DFT results

formula & space group & case & theory & remark & formation energy [eV per atom] & experiment \\
\hline
SnSi$_{4}$C$_{5}$ & P3m1, #156 & - & vdW-DF-C09 & doubtful: it includes the strain energy of another functional's geometry & 0.07 & - \\
Dy$_{3}$Ni$_{2}$Sn$_{3}$ & Cmcm, #63 & - & GGA-PBE & - & -0.68 & - \\
6H-silicon carbide & P6$_{3}$mc, #186 & started as P63mc (form 2) & revTPSS & - & -0.37 & formation enthalpy -65.2 kJ/mol (6H, 298 K) \\
NbWSe$_{4}$ & P-6m2, #187 & - & MACE-MPA-0 (machine-learned potential) & doubtful: it includes the strain energy of another functional's geometry & -0.69 & - \\
Pd4GeSi3 & P21 & - & WC & doubtful: it includes the strain energy of another functional's geometry & -0.56 & - \\
Ge2SnN4 & R3m & - & GGA-PBEsol & - & -0.01 & - \\
In$_{3}$NAs$_{2}$ & P3m1, #156 & - & r²SCAN & - & -0.08 & - \\
LaLuAl2O6 & Pm & - & r²SCAN & - & -3.37 & - \\
Gd$_{2}$Ru$_{3}$Sn$_{9}$ & Cmcm, #63 & - & PBE+U & - & -0.21 & - \\
Ga$_{13}$Ge$_{2}$ & R-3m, #166 & - & RPBE & - & 0.05 & - \\
Ba$_{10}$N$_{5}$ClBr$_{4}$ & R-3m, #166 & - & GGA-PBEsol & - & -1.36 & - \\
CdZn$_{5}$S$_{6}$ & P3m1, #156 & - & GGA-PBEsol & - & -0.77 & - \\
SnCrO3 & P21/m & - & PBE+U & - & -1.97 & - \\
Li$_{2}$TaNbO$_{6}$ & R3, #146 & - & PW91 & - & -2.76 & - \\
YScO$_{3}$ (yttrium scandate) & P3m1, #156 & - & r²SCAN & doubtful: it includes the strain energy of another functional's geometry & -3.80 & - \\
CsCNTe & Pnma, #62 & - & MACE-MPA-0 (machine-learned potential) & doubtful: it relaxed to a cell whose proportions differ from the given one's by over 8% & -0.28 & - \\
RuCoSi$_{2}$ & P4/mmm, #123 & - & optB88-vdW & doubtful: it includes the strain energy of another functional's geometry & -0.33 & - \\
NiAg & P-6m2 & - & MACE-MPA-0 (machine-learned potential) & - & 0.30 & - \\
Pt$_{4}$SiGe$_{3}$ & Pm, #6 & - & GGA-PBE & doubtful: it includes the strain energy of another functional's geometry & -0.50 & - \\
EuAl$_{2}$GeSn & Pnma, #62 & - & PBE+U & - & -0.27 & - \\
Cu$_{2}$Ru$_{2}$AsSb & P4mm, #99 & - & GGA-PBE & - & -0.05 & - \\
spinel cadmium gallate & - & - & PBE+D3(BJ) & doubtful: it includes the strain energy of another functional's geometry & -1.70 & formation enthalpy -324.1 kcal/mol (298 K) \\
LiBH$_{8}$O$_{7}$ & P-1, #2 & - & r2SCAN+D3(BJ) & doubtful: it includes the strain energy of another functional's geometry & -1.33 & - \\
GeSnO4 & P312 & - & r²SCAN & - & -1.58 & - \\
CoCu$_{2}$Ni & P3m1, #156 & - & PET-OMat-S (machine-learned potential) & - & 0.05 & - \\
MgHg$_{3}$S$_{4}$ & Pm, #6 & - & GGA-PBEsol & - & -0.48 & - \\
LaBiAl$_{2}$O$_{6}$ & P-3m1, #164 & - & SevenNet-0 (machine-learned potential) & - & -2.54 & - \\
Ruddlesden–Popper Li$_{2}$SrTa$_{2}$O$_{7}$ & I4/mmm, #139 & - & r²SCAN & - & -3.05 & - \\
Cd$_{3}$P$_{2}$ (cadmium phosphide) & P-3m1, #164 & - & r²SCAN & - & -0.04 & Cd3P2 (P42/nmc): formation enthalpy -120 kJ/mol (298 K, thermochemical tables) \\
TiSnSi$_{2}$O$_{8}$ & C2, #5 & - & DFT-LDA & - & -2.75 & - \\
Pt$_{3}$Ni$_{3}$P$_{2}$ & P-4m2, #115 & - & RPBE & - & -0.05 & - \\
HfSnO$_{4}$ & P4/mmm, #123 & - & TPSS & doubtful: it includes the strain energy of another functional's geometry & -2.54 & - \\